DFT results

Th3NpN6 in #148 was studied in r2SCAN meta-GGA, where its cell volume per atom equals 17.1 Å^3/atom.
Cs2TcBr4Cl2 in #12 was studied in r2SCAN+rVV10, where its cell volume per atom equals 31.8 Å^3/atom.
Within r2SCAN meta-GGA, ZnV4S8 in #216 is found to have a cell volume per atom of 17.9 Å^3/atom.
Within r2SCAN meta-GGA, VPd6Te in #123 is found to have a cell volume per atom of 15.7 Å^3/atom.
Within r2SCAN meta-GGA, FePt in #51 is found to have a cell volume per atom of 14.0 Å^3/atom. When FePt (P4/mmm) is measured, the volume is 13.80 Å³/atom (diffraction).
TaFeGe in #189 was studied in r2SCAN meta-GGA, where its cell volume per atom equals 14.4 Å^3/atom.
Within r2SCAN meta-GGA, Cs4K3Au3O2 in Immm is found to have a cell volume per atom of 36.3 Å^3/atom.
Cu2InF6 in C2/m was studied in r2SCAN meta-GGA, where its cell volume per atom equals 12.8 Å^3/atom.